With HSE06 hybrid DFT, we obtain for monoclinic indium gallium antimonide InGa2Sb3 (Cc) a calculated direct band gap of 0.65 eV and a calculated Eg^SOC of 0.40 eV. With HSE06 hybrid DFT, we obtain for cubic lanthanum palladium oxide La2Pd2O7 (Fd-3m) a calculated direct band gap of 2.56 eV. Calculations on monoclinic La2Sn2SiO9 (C2/m) with r2SCAN meta-GGA yield a calculated direct band gap of 4.26 eV. Calculations on Na2WO4 (Fd-3m) with r²SCAN0 yield a calculated direct band gap of 8.00 eV, a theoretical density of 5.27 g/cm³ and an energy relative to the most stable decomposition products of -77 meV atom⁻¹. With HSE06 hybrid DFT, we obtain for Cs3AlTe3 (P21/c) a calculated direct band gap of 3.15 eV and a calculated Eg^SOC of 2.94 eV. Calculations on orthorhombic lanthanum bismuth sulfide La4Bi2S9 (Pnma) with HSE06 hybrid DFT yield a calculated direct band gap of 1.70 eV and a calculated Eg^SOC of 1.65 eV. Calculations on monoclinic BaSi(PO4)2 (C2/m) with HSE06 hybrid DFT yield a calculated direct band gap of 7.47 eV. With HSE06 hybrid DFT, we obtain for monoclinic manganese vanadium oxide MnVO4 (C2/c) a calculated direct band gap of 2.69 eV. With HSE06 hybrid DFT, we obtain for rhombohedral ordered PbTe0.5S0.5 (R-3m) a calculated direct band gap of 0.99 eV and a calculated Eg^SOC of 0.26 eV. Calculations on monoclinic Bi3AsSe3 (P21/m) with HSE06 hybrid DFT yield a calculated direct band gap of 0.71 eV. Calculations on trirutile magnesium ditantalate with HSE06 hybrid DFT yield a calculated direct band gap of 4.52 eV. Measurements on MgTa2O6 (P42/mnm) find an optical gap of 4.28 eV (at an unstated temperature, from the absorption edge in transmission, on a single crystal). With HSE06 hybrid DFT, we obtain for orthorhombic strontium zincate (Pnma) a calculated direct band gap of 3.90 eV and a calculated Eg^SOC of 3.90 eV. Experimentally, SrZnO2 (Pnma) has a band gap of 3.95 eV (nanostructure, optical absorption edge). With HSE06 hybrid DFT, we obtain for rhombohedral erbium copper sulfide ErCu3S3 (R-3) (remark: 4f levels left out) a calculated direct band gap of 2.53 eV and a calculated Eg^SOC of 2.45 eV. With HSE06 hybrid DFT, we obtain for monoclinic bismuth indium selenide Bi3InSe6 (Pm) a calculated direct band gap of 1.31 eV and a calculated Eg^SOC of 0.59 eV. As measured, Bi1.5In0.5Se3 (alloy, R-3m) has a band gap of 0.6 eV (film, optical). Calculations on tetragonal Rb2ZnGeTe4 (I-42m) with HSE06 hybrid DFT yield a calculated direct band gap of 1.61 eV and a calculated Eg^SOC of 1.05 eV. With r²SCAN+U, we obtain for beta-MnO2 (P42/mnm) a calculated direct band gap of 0.72 eV. As measured, it has a band gap of 0.26 eV (β). Calculations on PbBi2S4 (R-3m) with HSE06+D3 yield a calculated direct band gap of 1.17 eV, a calculated Eg^SOC of 0.52 eV, a theoretical density of 7.18 g/cm³ and an energy relative to the most stable decomposition products of 41 meV atom⁻¹. Measurements on PbBi2S4 (galenabismuthite, Pnma) find a density of 7.04 g/cm³ (298 K, specific gravity). With HSE06 hybrid DFT, we obtain for Ta12MoO33 (C2) a calculated direct band gap of 4.17 eV, a theoretical density of 7.32 g/cm³ and an energy relative to the most stable decomposition products of -19 meV atom⁻¹. Calculations on tetragonal Ag2HgGeTe4 (I-4) with HSE06 hybrid DFT yield a calculated direct band gap of 0.52 eV. Calculations on orthorhombic ZnGa3ON3 (Pmn21) with HSE06 hybrid DFT yield a calculated direct band gap of 2.78 eV and a calculated Eg^SOC of 2.78 eV. With HSE06 hybrid DFT, we obtain for rhombohedral ordered GeTe0.5Se0.5 (R-3m) a calculated direct band gap of 0.48 eV. With HSE06 hybrid DFT, we obtain for cubic BaSrHfSnO6 (F-43m) a calculated direct band gap of 5.91 eV. Calculations on orthorhombic Cu3NbTe2Se2 (Cmm2) with HSE06+D3 yield a calculated direct band gap of 2.09 eV, a calculated Eg^SOC of 1.48 eV, a theoretical density of 6.29 g/cm³ and an energy relative to the most stable decomposition products of 44 meV atom⁻¹. With HSE06 hybrid DFT, we obtain for monoclinic barium tin oxide Ba2Sn3O8 (C2/m) a calculated direct band gap of 4.40 eV. With HSE06 hybrid DFT, we obtain for SrTe3O8 (P42/m) a calculated direct band gap of 3.81 eV and a calculated Eg^SOC of 3.73 eV. Calculations on Mg2Ge3O8 (C2/m) with HSE06 hybrid DFT yield a calculated direct band gap of 5.60 eV. Calculations on monoclinic strontium magnesium gallium nitride SrMg2Ga2N4 (Cm) with HSE06 hybrid DFT yield a calculated direct band gap of 3.01 eV, a calculated Eg^SOC of 3.00 eV, a theoretical density of 4.78 g/cm³ and an energy relative to the most stable decomposition products of -24 meV atom⁻¹. As measured, SrMg2Ga2N4 (tetragonal, I4/m) has a density of 4.77 g/cm³ (173 K, calculated from X-ray cell). With HSE06 hybrid DFT, we obtain for trigonal BaSr2MgSi2O8 (P-3m1) a calculated direct band gap of 6.83 eV, a theoretical density of 4.71 g/cm³ and an energy relative to the most stable decomposition products of -4 meV atom⁻¹. With HSE06 hybrid DFT, we obtain for orthorhombic potassium metatitanate (Cmcm) a calculated direct band gap of 5.18 eV. With HSE06 hybrid DFT, we obtain for monoclinic Cd4SiSe6 (Cc) a calculated direct band gap of 1.79 eV. In the lab, it shows a band gap of 1.95 eV (monoclinic). With HSE06 hybrid DFT, we obtain for inverse trirutile Cr2WO6 a calculated direct band gap of 3.05 eV and a calculated Eg^SOC of 2.79 eV. With HSE06 hybrid DFT, we obtain for perovskite MnVO3 a calculated direct band gap of 1.95 eV, a theoretical density of 5.16 g/cm³ and an energy relative to the most stable decomposition products of 76 meV atom⁻¹.